HSE06@PBE predicts that monoclinic ordered W0.5Mo0.5SSe [Cm] (-0.8% axial strain in the [010] direction) has a calculated band gap of 1.24 eV. In experiments on W0.5Mo0.5SSe (alloy, P63/mmc), the optical gap is 1.74 eV (nanostructure, UV-Vis absorbance). r²SCAN+D3(BJ) predicts that monoclinic Mo3ReS4Se4 [Pm] (biaxially strained by +1.2% in the (001) plane) has a calculated band gap of 0.00 eV.